Q: What does DFT-r2SCAN give for barium gallate (P2₁)?
A: The mean distance from the Ba site to its first shell of neighbours is 2.782 Å.

Q: What does DFT-r2SCAN give for Au₅Sn (R32) (uniaxially strained by +1.5% along [0001]) (remark: doubtful: the k-mesh, or the interpolation on it, may be too coarse)?
A: The energy relative to the unstrained cell is 1.191 meV/atom and the uniaxial stress, positive in tension is 1.478 GPa.

Q: What does DFT-r2SCAN give for CaIn₂Si₂ (P-3m1)?
A: The density of states within about 0.2 eV of the Fermi level is 0.106 states/eV per atom, the Drude plasma energy (mean over directions) is 1.866 eV, the Drude plasma energy (in the basal plane) is 1.992 eV, the Drude plasma energy (along c) is 1.584 eV, the resistivity times mean free path, ρλ (mean over directions) is 81.16 10⁻¹⁶ Ω m² and the resistivity times mean free path, ρλ (in the basal plane) is 73.67 10⁻¹⁶ Ω m².

Task: estimate the DFT-HSE06 result for TaVIr₁₀ (C2/m).
Answer: volume 14.1 Å³/atom

Q: What does N12 give for In₂Al₅Sb₄As₃ (R3m) (at 1 GPa)?
A: The computed smallest direct gap is 0.425 eV.

Task: estimate the HSE06+D3 result for hexagonal GaTe (P63/mmc).
Answer: lowest optical phonon at the zone centre (negative if imaginary) 12.36 cm⁻¹

When HgSO4 (Pmn21) is measured, the band gap is 4.13 eV (298 K, UV-Vis-NIR transmittance).
Task: estimate the DFT-HSE06 result for mercuric sulfate (Pmn2₁).
Answer: computed band gap 3.23 eV

Task: estimate the DFT-r2SCAN result for Zn₄STe₃ (Pmm2).
Answer: lowest optical phonon at the zone centre (negative if imaginary) 51.82 cm⁻¹, mean lattice thermal conductivity at 300 K 9.208 W/(m K) and mean lattice thermal conductivity at 300 K with a single isotope of each element 9.519 W/(m K)

Task: estimate the PET-MAD-S 1.6+D3(BJ) (machine-learned potential) result for SnTeS₄ (P2/m).
Answer: energy of formation -0.31 eV/atom

Q: What does MVS give for Fr₂Mn₂BrCl₅ (Amm2) (uniaxially strained by +2.4% along [100]) (remark: not the ground state)?
A: The largest spin moment on one atom is 4.547 μB.

Task: estimate the DFT-r2SCAN result for BaCaAg₂P₂ (P-3m1).
Answer: volume 23.3 Å³/atom

Task: estimate the DFT-HSE06 result for ZnInF₅ (C2/c).
Answer: lattice constant a 8.754 Å, lattice constant b 6.516 Å, lattice constant c 7.371 Å, density 4.771 g/cm³, mean distance to the nearest neighbour 2.024 Å and β of the conventional cell 114.3 °

Q: What does PET-OMat-S+D3(BJ) (machine-learned potential) give for YInS₃ (Cmc2₁)?
A: The shear modulus (Hill average) is 13.50 GPa, the Young's modulus (Hill average) is 36.06 GPa and the Poisson's ratio (Hill average) is 0.336.

Q: What does optB86b-vdW give for Sr2Pd2FeRuGe4 (C222)?
A: The energy of formation is -0.55 eV/atom.

Task: estimate the SevenNet-0 (machine-learned potential) result for VPd₂Cd (Cmmm).
Answer: volume 15.9 Å³/atom

Task: estimate the MS2 result for LiZrIrSi (F-43m).
Answer: energy of formation -0.76 eV/atom

Q: What does PET-OMat-S (machine-learned potential) give for Y2Zn2NiPtGe4 (C222)?
A: The bulk modulus is 101 GPa.

Q: What does DFT-PBEsol give for RbNaCdSe₂ (I-4m2)?
A: The elastic constant C13 is 10.86 GPa, the elastic constant C33 is 32.64 GPa, the elastic constant C44 is 4.80 GPa, the Poisson's ratio (Hill average) is 0.302, the longitudinal speed of sound in a polycrystal is 2.793 km/s and the transverse speed of sound in a polycrystal is 1.487 km/s.

Task: estimate the HISS result for Ga2PSb (P3m1) (-1% uniaxial strain along [1-100]) (remark: doubtful).
Answer: computed smallest direct gap 0.208 eV

Task: estimate the DFT (LDA) result for Ge₃Si₅ (R3m).
Answer: computed band gap 0.32 eV

Q: What does DFT-r2SCAN give for LaPdCuZn (R3m) (-1.2% biaxial strain parallel to (11-20))?
A: The volume is 19.8 Å³/atom.

Q: What does SCAN+rVV10 give for AlBiS2 (C2/c)?
A: The density of states within about 0.4 eV of the Fermi level is 0.101 states/eV per atom.

Q: What does r²SCAN+SOC give for Li2RuGa3 (R-3m)?
A: The volume is 16.1 Å³/atom.

Task: estimate the DFT-HSE06 result for BeS (F-43m) (on the lattice of BeSe).
Answer: computed smallest direct gap 5.530 eV